monoclinic MnFeCoNi<sub>2</sub> (space group Pc), 2 + 2 superlattice / MEAM (force field) / shear modulus (Hill average) 68.78 GPa / Young's modulus (Hill average) 183.2 GPa / Poisson's ratio (Hill average) 0.331 / longitudinal speed of sound in a polycrystal 5.721 km/s / transverse speed of sound in a polycrystal 2.873 km/s / elastic Debye temperature 425.7 K
rhombohedral Al<sub>2</sub>PAs (space group R3m) / GFN1-xTB (tight binding) / elastic constant C44 29.46 GPa / Poisson's ratio (Hill average) 0.290 / Vickers hardness (empirical estimate) 5.071 GPa / longitudinal speed of sound in a polycrystal 6.057 km/s / transverse speed of sound in a polycrystal 3.294 km/s / elastic Debye temperature 393.8 K
monoclinic Ag<sub>2</sub>CuSn (space group Pm) / PET-OMat-S (machine-learned potential) / energy of formation 0.04 eV per atom
Bi2SeTe2, sheet / revPBE+D3(BJ) (remark: doubtful) / electron affinity 4.44 eV
trigonal Pt2 S1 Se1 Te2 (space group P3m1, No. 156) / PW91 / density of states within about 0.4 eV of the Fermi level 0.315 states/eV per atom
monoclinic NbW<sub>2</sub>CrAsP (space group Pm), 2 + 2 superlattice / PBE / mean distance from P to its 14 nearest neighbours 2.918 Å / mean distance from As to its 14 nearest neighbours 2.923 Å
tetragonal BInP<sub>2</sub> (space group P-4m2) / PBE / elastic constant C44 67.28 GPa / highest zone-centre vibration of the computed cell 627.9 cm⁻¹ / Poisson's ratio (Hill average) 0.252 / Vickers hardness (empirical estimate) 8.328 GPa / longitudinal speed of sound in a polycrystal 6.213 km/s / transverse speed of sound in a polycrystal 3.578 km/s
monoclinic Sc<sub>2</sub>AlGaN<sub>4</sub> (space group P2/m), 2 + 2 superlattice / PBEsol / mean electron mass 0.37 electron masses
PtSSe, ultrathin sheet / PBE+D3(BJ) (remark: doubtful) / ionization potential 5.61 eV
hexagonal Zr<sub>2</sub>MoWN<sub>4</sub> (space group P-6m2), 1 + 1 superlattice / PBEsol / density of states within about 0.4 eV of the Fermi level 0.421 states/eV per atom
hexagonal LiCdB<sub>2</sub> (space group P-6m2), 1 + 1 superlattice / WC / density of states within about 0.4 eV of the Fermi level 0.247 states/eV per atom
gallium selenide, ultrathin sheet, two layers, turned 180°, Se over a hollow / LDA / binding energy of the two layers 0.144 J/m²
hexagonal close-packed zirconium / EAM (force field) / volume 23.2 Å³ per atom [experiment: volume = 23.28 Å³/atom (diffraction)]
SnSi2Ge3 (space group Imm2) / PBEsol / volume 23.5 Å³ per atom
orthorhombic Pd<sub>2</sub>SnGe (space group Pmn2<sub>1</sub>) / PET-OMat-S (machine-learned potential) / volume 18.2 Å³ per atom
Ta2MoWN4 (space group P-6m2), 1 + 1 superlattice / PBEsol / energy of formation -0.85 eV per atom
CuPt-ordered Ga2PAs (space group R3m) / GW (G0W0@PBE) / computed band gap 1.86 eV [experiment: GaP0.5As0.5 (alloy, F-43m): band gap = 2.05 eV]
HfSeTe, ultrathin sheet, two layers, parallel, Te over Se / PBE+D3(BJ) / computed band gap 0.00 eV
rhombohedral In<sub>2</sub>AlGaSb<sub>4</sub> (space group R3m), 1 + 1 superlattice / PBE+D3(BJ) (remark: doubtful) / elastic constant C44 20.85 GPa / Poisson's ratio (Hill average) 0.293 / Vickers hardness (empirical estimate) 3.343 GPa / longitudinal speed of sound in a polycrystal 3.796 km/s / transverse speed of sound in a polycrystal 2.055 km/s / elastic Debye temperature 214.6 K
Ce2TeI2, sheet, two layers, parallel, I over I / PBE+D3(BJ) / lattice constant a 4.343 Å / mean distance to the nearest neighbour 3.146 Å / height between the outermost atoms 19.41 Å / spacing of the two layers' centres 11.72 Å
trigonal HgPbMg<sub>2</sub>Se<sub>4</sub> (space group P3m1), 3 + 3 superlattice / r2SCAN / hole mass (harmonic mean over directions) 0.355 m_e
hexagonal Nb<sub>4</sub>AlGaC<sub>2</sub> (space group P-6m2), 3 + 3 superlattice / PET-OMat-S (machine-learned potential) / volume 14.8 Å³ per atom
tungsten disulfide, ultrathin sheet, two layers, turned 180°, S over S / HSE06 / electron affinity 3.94 eV
tetragonal Fe<sub>2</sub>CoNi (space group P4/mmm) / PBE / net moment 1.83 μB per atom
tetragonal V<sub>6</sub>NiSi (space group P-4m2), 2 + 2 superlattice / MACE-MPA-0 (machine-learned potential) / bulk modulus 166 GPa
ZrSSe, ultrathin sheet, two layers, turned 180°, S over Zr / PBE+D3(BJ) (remark: doubtful) / ionization potential 5.78 eV
hexagonal Nb<sub>2</sub>CN (space group P-6m2), 1 + 1 superlattice / PBE / volume 11.2 Å³ per atom
tetragonal ZnCdS<sub>2</sub> (space group P4/mmm), 1 + 1 superlattice / r2SCAN / computed band gap 0.00 eV
monoclinic CdHg<sub>2</sub>Se<sub>3</sub> (space group C2) / PBEsol / energy of formation -0.28 eV per atom
niobium disulfide, ultrathin sheet, two layers, turned 180°, S over Nb / rVV10 / lattice constant a 3.412 Å / mean distance to the nearest neighbour 2.505 Å / height between the outermost atoms 9.120 Å / spacing of the two layers' centres 6.024 Å
trigonal CaMg<sub>2</sub>Bi<sub>2</sub> (space group P-3m1) / r2SCAN / computed band gap 1.11 eV
trigonal PbSiGe<sub>2</sub> (space group P3m1) / PET-OMAD-S (machine-learned potential) / elastic constant C44 22.05 GPa / highest zone-centre vibration of the computed cell 344.7 cm⁻¹